Simulation summary

| Crystal | Symmetry | System | experimental value | Theory | Remark | Result |
|---|---|---|---|---|---|---|
| trigonal Nb4W3Mo2 | P-3m1 | - | - | HSE | - | theoretical band gap 0.0 eV |
| hexagonal LaPt3Cu2 | P6/mmm | in the unit cell of LaNi3Cu2 | - | GGA-PBEsol | - | density of electronic states g(E) within roughly 0.2 eV on either side of the Fermi level 0.482 states/eV per atom; orientationally averaged unscreened plasma frequency 5.086 eV; free-carrier plasma energy in the ab plane 4.362 eV; intraband plasma energy for polarisation parallel to the c axis 6.287 eV; direction-averaged ρλ 11.13 10⁻¹⁶ Ω m²; ab-plane ρ × λ 14.48 10⁻¹⁶ Ω m² |
| orthorhombic BaPtAu4 | Cmmm | at 2 gigapascals | - | SCAN+rVV10 | - | average volume per atom 20 Å³ per atom |
| LiNbO3-type MgSnO3 | - | - | - | LDA | - | average volume per atom 11 Å³ per atom |
| trigonal Ga2AlAsBi2 | P3m1 | - | - | r²SCAN | - | mass density 6.303 g cm⁻³; ⟨d_NN⟩ 2.604 Å; lattice parameter a 4.344 Å; unit cell dimension c 10.63 Å; mean Bi-site bond distance (CN = 4) 2.707 Å |
| ilmenite-type MnNiO3 | R-3 | biaxially strained by -3% in the (0001) plane | unstrained MnNiO3 (ilmenite, R-3): saturation moment per atom 0.14 μB (approximate, per formula unit) | ωB97X | - | net magnetic moment μ 0.2 μ_B/atom |
| trigonal CdSe | P3_121 | - | CdSe (P63mc): volume 28.05 Å³/atom (diffraction) | rSCAN | - | average volume per atom 25 Å³ per atom |
| MgFeF6 | R-3 | - | - | PBEsol+U | - | net magnetic moment μ 0.5 μ_B/atom |
| CsCaBr3 | P4/mbm | - | - | PBEsol+D3(BJ) | - | average volume per atom 33 Å³ per atom |
| triclinic CuAgCdSiSe2Te2 | P1 | - | - | MACE-MPA-0 (machine-learned potential) | - | average volume per atom 28 Å³ per atom |
| Ag2SbAlTe4 | I-4 | - | - | PET-OMat-S (machine-learned potential) | - | E_f -0.2 eV/atom |
| monoclinic ordered Sn0.125Si0.375Ge0.5 | Pm | - | - | r²SCAN | - | E_f 0.1 eV/atom |
| Mg2STe | R3m | - | - | HISS+SOC | - | theoretical minimum direct energy gap 2.429 eV |
| monoclinic Al2B2SbAs3 | Cm | - | - | GGA-PBEsol | without LO-TO splitting | highest optical phonon frequency at Γ 590 cm-1 |
| orthorhombic RuIr5 | Cmmm | biaxially strained by +3% in the (001) plane | - | HSE | - | theoretical band gap 0.0 eV |
| trigonal BaTiTa2O8 | P-3m1 | in the unit cell of BaTiV2O8 | - | r²SCAN | - | lowest zone-center optical phonon frequency (negative if imaginary) -133.1 cm-1 |
| cubic AuRhCuZn | F-43m | - | - | GGA-PBEsol | - | electron-phonon resistivity at 300 K 4 μΩ·cm |
| Ba2La4SO7 | R3m | - | - | GGA-PBEsol | - | Debye temperature from elastic constants 219.5 K |
| triclinic SrBO3 | P1 | in the unit cell of BaBO3 | - | SCAN+rVV10 | - | theoretical minimum direct energy gap 4.459 eV |
| CuGa3As2Te2 | P-4m2 | - | - | PET-MAD-S 1.6 (machine-learned potential) | - | elastic modulus C44 42.13 GPa; VRH Poisson's ratio 0.262; aggregate compressional wave velocity V_P 4.194 km s⁻¹; transverse elastic wave velocity in the polycrystal 2.382 km s⁻¹; Debye temperature from elastic constants 269.3 K |
| orthorhombic WMo2 | Cmmm | - | - | GGA-PBEsol | - | dimensionless electron–phonon coupling λ_el-ph 0.371; electron mean free path at room temperature 13.25 nm |
| CeFe2P2 | I4/mmm | - | - | r²SCAN | - | density of electronic states g(E) within roughly 0.4 eV on either side of the Fermi level 1.017 states/eV per atom |
| tetragonal SnTi2CGe2 | I-4m2 | in the unit cell of SnSi2CGe2 | - | HSE | - | theoretical band gap 0.0 eV |
| Si2Ge3C | Imm2 | +0.5% biaxial strain in the (001) plane | - | GFN1-xTB (tight binding) | without LO-TO splitting | highest optical phonon frequency at Γ 493 cm-1 |
| PtSeO4 | I-4 | on the lattice of PtSO4 | - | GGA-PBEsol | - | theoretical minimum direct energy gap 1.197 eV |
| Li3NbO4 | I4/mmm | at 1.5 GPa | - | GGA-PBEsol | - | theoretical minimum direct energy gap 1.179 eV |
| orthorhombic Y2Na2S2TeSe | Amm2 | - | - | r2SCAN-L | - | E_f -1.8 eV/atom |
| tetragonal LaIr2Al2B | P4/mmm | - | - | r²SCAN | - | E_f -0.7 eV/atom |
| rhombohedral Ga2N | R-3m | - | - | HSE | - | average volume per atom 12 Å³ per atom |
| CaMg2Ag2 | I4/mmm | -1% biaxial strain in the (100) plane | - | PET-OMat-S (machine-learned potential) | - | average volume per atom 24 Å³ per atom |
| tetragonal TaAu | P4/mmm | in the unit cell of TaPt | - | GGA-PBEsol | - | ab-plane ρ × λ 5.471 10⁻¹⁶ Ω m²; ρλ along the c-axis 12.99 10⁻¹⁶ Ω m² |
| trigonal ordered HfS1.25Te0.75 | P3m1 | - | - | rVV10 | - | theoretical band gap 0.0 eV |